Computed values

Compound; Space group; System; Functional; Remark; Result; experiment
Tl9ScY2; P-3m1; -; PW91; -; calculated band gap Eg 0.00 eV; -
Ti2Ag2SiGe; Pmn21; -; r2SCAN meta-GGA; -; near-Fermi-level density of states (DOS, window half-width ≈ 0.4 eV) 0.689 states/eV per atom; -
lautite (CuAsS); Pnma; (100) surface, 5.7 Å film; r2SCAN meta-GGA; -; conduction band minimum below the vacuum level 4.25 eV; -
Al5Nb3; Pmmm; neutral Al vacancy (site 1 of 4), periodic cell with 32 atoms; DFT (PBEsol); -; "mean outward displacement of first-shell atoms from the defect site -0.028 Å; maximum host-atom displacement 0.068 Å"; -
SnNa3; I4/mmm; Pb replacing Sn, 1/8 substitution; DFT (PBEsol); -; substitutional energy 0.06 eV; -
CsCl; Pm-3m; Se substituting for Cl, 1 in 16; DFT-LDA; -; substitutional energy 3.72 eV; -
D022 Al3Ti; -; (100) face, 7.6 Å thick film; EAM (force field); -; surface energy γ 0.99 J m⁻²; -
In2PAs; R3m; (11-20) surface, 6.4 Å film; HSE06 hybrid DFT; -; valence band maximum below the vacuum level 5.44 eV; -
In2Al2AsSb3; Amm2; -; DFT (PBEsol); -; ΔEf -0.11 eV per atom; -
Al4Ga3PAs6; Cm; -; HSE06@PBE; -; calculated band gap Eg 1.93 eV; -
HfSiC2; R3m; -; r2SCAN meta-GGA; doubtful; ΔEf -0.17 eV per atom; -
NiAs-type CuSn; -; (10-10) face, 10.7 Å thick film; DFT (PBEsol); -; WF 4.43 eV; -
PdNiCo4Fe6; I4/mmm; -; DFT (PBE); -; "mass density 8.560 g cm⁻³; average nearest-neighbor distance 2.474 Å; lattice parameter a 3.857 Å; length of lattice vector c 19.19 Å; mean bond length at the Ni site for 14-fold coordination 2.750 Å; mean bond length at the Pd site for 14-fold coordination 2.751 Å"; -
TiGe; P63/mmc; (0001) surface, 12.7 Å film; DFT (PBEsol); doubtful: it includes the strain energy of another functional's geometry; surface energy γ 1.40 J m⁻²; -
Cd3Se2S; Cmc21; -; r2SCAN meta-GGA; -; me* 0.11 m0; -
Al7P2As5; R3m; Ge replacing As (site 4 of 5), 1/15 substitution; r2SCAN meta-GGA; -; "lattice parameter a 3.971 Å; length of lattice vector c 68.40 Å; ⟨d⟩ from the doped site to its 4 NNs 2.451 Å; relative change in mean atomic volume 0.258 %"; -
CuAlSnO4; Imma; neutral Cu interstitial, 28-atom cell, from the pure elements; DFT (PBE); -; defect formation energy 2.12 eV; -
Bi3SbS2Te3Se; Cm; -; optB88-vdW; -; mean atomic volume 31.9 Å3/atom; -
TiSiO4; Imm2; (110) face, 9.7 Å thick film; DFT (PBEsol); -; conduction band minimum below the vacuum level 5.37 eV; -
SnBa2O4; Pbam; In replacing Sn, 1/4 substitution; B3LYP; doubtful; "net spin magnetisation per cell 0.500 Bohr magnetons; maximum local spin moment 0.132 Bohr magnetons"; -
3R-NiAgO2; -; Ge replacing Ni, x_Ge = 25%; DFT (PBE); -; "near-Fermi-level density of states (DOS, window half-width ≈ 0.4 eV) 0.331 states/eV per atom; DOS spin polarization near EF 90.52 %; net spin magnetisation per cell 4 Bohr magnetons; maximum local spin moment 1.032 Bohr magnetons"; -
rock-salt ZrN; Fm-3m; Hf replacing Zr, 1/16 substitution; DFT (PBEsol); doubtful; substitutional energy 0.07 eV; -
ZrReSi; P-62m; (10-10) surface, 18.0 Å film; DFT (PBEsol); -; near-Fermi-level density of states (DOS, window half-width ≈ 0.2 eV) 0.455 states/eV per atom; -
NiAs-type MgTe; P63/mmc; -; DFT-LDA; -; mean atomic volume 25.1 Å3/atom; MgTe (P63mc): volume = 32.42 Å³/atom (diffraction)
ZrHfN; Cmmm; (010) face, 3.8 Å thick film; DFT (PBE); -; "average nearest-neighbor distance 2.200 Å; distance between the top and bottom atomic planes of the slab 2.871 Å; minimum interatomic distance 2.179 Å"; -
GaAlInSc3N6; Cm; -; DFT (PBEsol); -; "aggregate shear-wave velocity VS 4.786 km s⁻¹; Debye temperature from elastic constants 718.8 K"; -
TaHfSi; Amm2; (010) face, 5.3 Å thick film; DFT (PBEsol); -; WF 4.00 eV; -
tetragonal Ta5Si3; -; Sb replacing Si (9-fold site), x_Sb = 8.33%; DFT (PBE); -; near-Fermi-level density of states (DOS, window half-width ≈ 0.4 eV) 0.394 states/eV per atom; -
NbHfO4; P-4m2; -; RPBE; -; mean atomic volume 11.3 Å3/atom; -
Ni3In2Bi2; C2/m; (001) surface, 15.4 Å film; DFT-LDA; -; WF 4.16 eV; -
TaP; P-6m2; Hf replacing Ta, -1.2% (0001) epitaxial strain, dopant fraction 1/18; TPSS; -; near-Fermi-level density of states (DOS, window half-width ≈ 0.4 eV) 0.206 states/eV per atom; -
AlCo; P-6m2; (11-20) face, 5.4 Å thick film; DFT (PBEsol); -; "near-Fermi-level density of states (DOS, window half-width ≈ 0.2 eV) 0.931 states/eV per atom; maximum local spin moment 0.981 Bohr magnetons"; -